First-principles data

Within PET-MAD-S 1.6 (machine-learned potential), GeSi<sub>2</sub>O<sub>6</sub> (#21) (-1.6% biaxial strain in the (001) plane) is found to have an E<sub>strained</sub> − E<sub>unstrained</sub> of 2.821 meV atom⁻¹ and a ⟨σ<sub>∥</sub>⟩ (tension positive) of -1.927 GPa.
Ga2SbAs (Pmm2) (+2% biaxial strain in the (001) plane) was studied in MACE-MPA-0 (machine-learned potential), where its E<sub>strained</sub> − E<sub>unstrained</sub> equals 4.117 meV atom⁻¹ and its ⟨σ<sub>∥</sub>⟩ (tension positive) equals 1.212 GPa.
Within PBE, K<sub>2</sub>OsCl<sub>4</sub>Br<sub>2</sub> (#44) (at 1.5 GPa) is found to have a net magnetization of 0.22 μB per atom.
ordered Sn<sub>0.2</sub>Si<sub>0.8</sub> (#160) (+1.5% biaxial strain in the (0001) plane) was studied in HSEsol, where its theoretical band gap E<sub>g</sub> equals 0.65 eV.
Within MACE-MPA-0 (machine-learned potential), ordered In<sub>0.25</sub>Ga<sub>0.75</sub>As (#8) is found to have an arithmetic mean of the Voigt and Reuss shear moduli of 26.76 GPa, an E<sub>Hill</sub> of 69.18 GPa, an isotropic Poisson ratio (VRH) of 0.292, a H<sub>V</sub> (empirical estimate) of 4.041 GPa, a polycrystalline longitudinal elastic wave velocity v<sub>l</sub> of 4.222 km s⁻¹ and a transverse acoustic velocity v<sub>T</sub> in polycrystalline form of 2.287 km s⁻¹.
Experiment gives unstrained AgGaSe2 (chalcopyrite, I-42d) a band gap of 1.8 eV (298 K, direct). Within HSE06@PBE, chalcopyrite silver gallium selenide (#122) (-3.6% biaxial strain in the (001) plane) is found to have a theoretical band gap E<sub>g</sub> of 1.33 eV.
silver bismuth sulfide (AgBiS<sub>2</sub>) (#166) (+2.4% uniaxial strain along [11-20]) was studied in CHGNet 0.3.0+D3(BJ) (machine-learned potential), where its E<sub>strained</sub> − E<sub>unstrained</sub> equals 0.666 meV atom⁻¹ and its σ<sub>uniaxial</sub> (tensile > 0) equals 0.426 GPa.
Within Stillinger-Weber (force field), Cd4Zn2S5Te (P3m1) (remark: without LO-TO splitting) is found to have a highest-frequency Γ mode without LO–TO splitting of 437 cm⁻¹.
Within PET-OMAD-S (machine-learned potential), CaBSnN (#129) is found to have a ΔE<sub>f</sub> of -0.36 eV atom⁻¹.
PbSi<sub>3</sub>CGe<sub>3</sub> (#25) was studied in GFN1-xTB (tight binding), where its frequency of the lowest Γ-point optical mode (negative values denote imaginary frequencies) equals 53.98 cm⁻¹.
TaNb<sub>5</sub>P<sub>6</sub> (#44) (+2.4% biaxial strain in the (010) plane) was studied in LDA, where its near-Fermi-level density of states (DOS, window half-width ≈ 0.4 eV) equals 0.288 states/eV per atom.
Measurements on unstrained GaP (phase not stated) find a band gap of 2.26 eV (near room temperature). GaP (R-3m) (+0.5% biaxial strain in the (11-20) plane) was studied in HSE06, where its theoretical band gap E<sub>g</sub> equals 1.41 eV.
Within PBEsol, OsPt<sub>2</sub>Ni (#123) is found to have a ΔE<sub>f</sub> of 0.16 eV atom⁻¹.
Within MACE-MPA-0 (machine-learned potential), InYAl<sub>4</sub>N<sub>6</sub> (#8) is found to have a K<sub>0</sub> of 152 GPa.
Measurements on unstrained SiC (3C (zinc blende), F-43m) find a highest zone-centre phonon of 797.5 cm⁻¹ (292 K, FTIR reflectance). Within LDA, 2H-SiC (P63mc) (+1.5% biaxial strain in the (0001) plane) (remark: without LO-TO splitting) is found to have a highest-frequency Γ mode without LO–TO splitting of 838 cm⁻¹.
Within HSE06, Gd2CoTiO6 (Fm-3m) (remark: doubtful: the run may have ended in a false, metastable or unconverged electronic or spin state) is found to have a highest spin moment of any atom of 6.982 μ_B.
Al<sub>4</sub>B<sub>4</sub>N<sub>7</sub>As (#25) was studied in HSE06@PBE, where its theoretical minimum vertical band gap equals 2.164 eV.
Within PBEsol, chalcopyrite ZnSiAs2 (I-42d) (-2% biaxial strain in the (100) plane) is found to have a frequency of the lowest Γ-point optical mode (negative values denote imaginary frequencies) of 67.66 cm⁻¹.
Within PBE, Ta<sub>6</sub>ZrSiC<sub>4</sub> (#187) is found to have a near-Fermi-level density of states (DOS, window half-width ≈ 0.4 eV) of 0.538 states/eV per atom.
Within PET-MAD-S 1.6+D3(BJ) (machine-learned potential), In3Ga3P4Sb2 (Cm) is found to have a K<sub>0</sub> of 63 GPa.
MgS (P63mc) was studied in PBE0, where its theoretical band gap E<sub>g</sub> equals 5.11 eV.
Within PBE, ordered Sn<sub>0.5</sub>Ge<sub>0.5</sub>O<sub>2</sub> (#65) (+1% uniaxial strain along [100]) (remark: without LO-TO splitting) is found to have a highest-frequency Γ mode without LO–TO splitting of 737 cm⁻¹.
CdZn<sub>2</sub>S<sub>3</sub> (#156) (-3.6% uniaxial strain along [1-100]) was studied in RPBE, where its electron effective mass m* equals 0.17 m₀.
ReSeTe (#187) was studied in PBE+D3(BJ), where its average volume per atom equals 21.7 Å3/atom.
Within PET-OMAD-S (machine-learned potential), CdTiBi<sub>2</sub> (#160) is found to have an average volume per atom of 27.8 Å3/atom.
Within MACE-MPA-0 (machine-learned potential), ordered Hf<sub>0.75</sub>Ti<sub>0.25</sub>O<sub>2</sub> (#10) (+0.5% biaxial strain in the (100) plane) is found to have an E<sub>strained</sub> − E<sub>unstrained</sub> of 0.556 meV atom⁻¹ and a ⟨σ<sub>∥</sub>⟩ (tension positive) of 1.463 GPa.
An ultrathin sheet of Hf2Sn2TeS3Se4 (+2% biaxial strain in its plane) was studied in r2SCAN, where its IP equals 6.31 eV.
Within PET-OMat-S (machine-learned potential), Ba2TiNbO6 (P4/mmm) (remark: without LO-TO splitting) is found to have a highest-frequency Γ mode without LO–TO splitting of 541 cm⁻¹.
AgCo<sub>2</sub> (#164) was studied in PW91, where its theoretical band gap E<sub>g</sub> equals 0.00 eV.
Experimentally, unstrained CdS (hexagonal, P63mc) has a band gap of 2.42 eV. Within PBE, hexagonal cadmium sulfide (-1.5% biaxial strain in the (0001) plane) is found to have a theoretical band gap E<sub>g</sub> of 1.05 eV.
ordered Hf<sub>0.25</sub>Zr<sub>0.5</sub>Ti<sub>0.25</sub>N (#25) (+1.5% uniaxial strain along [100], other dimensions held) was studied in PBE, where its near-Fermi-level density of states (DOS, window half-width ≈ 0.2 eV) equals 0.377 states/eV per atom, its E<sub>strained</sub> − E<sub>unstrained</sub> equals 3.367 meV atom⁻¹ and its σ<sub>uniaxial</sub> (tensile > 0) equals 6.284 GPa.
NbCd (Pmma) (+1% biaxial strain in the (001) plane) was studied in r2SCAN, where its average volume per atom equals 19.3 Å3/atom.